Simulation summary

When Ca3SiO in Imma is calculated with MS1, the computed band gap is 0.60 eV. In experiments on it, the band gap is 0.87 eV (powder, diffuse reflectance). We ran OFR2 on MgHgZn2SeS3 in Cm and found that its computed band gap is 1.43 eV. We ran HSE on Ca$_{2}$TeF$_{2}$ in Fmmm, #69 and found that its computed band gap is 2.26 eV. When a film, in (11-20) orientation, of BaNiF$_{6}$ (thickness ≈ 11 Å, Br substituted for the outermost F) is calculated with HSE12 (remark: doubtful: the run may have ended in a false, metastable or unconverged electronic or spin state), the computed band gap is 0.00 eV. When Ti$_{2}$ZnAl$_{3}$(100) in Cmmm, #65 (5.8 Å thick film) is calculated with HSE, the computed band gap is 0.00 eV. When Co$_{2}$Pt$_{6}$Ni(010) in Fmmm, #69 (5.6 Å thick film) is calculated with BEEF-vdW, the computed band gap is 0.00 eV. We ran HSE on ZrRuRhGa(110) in F-43m, #216 (11.0 Å thick film) and found that its computed band gap is 0.00 eV. We ran r²SCAN-L on RuNiSi in Pnma, #62 and found that its computed band gap is 0.00 eV.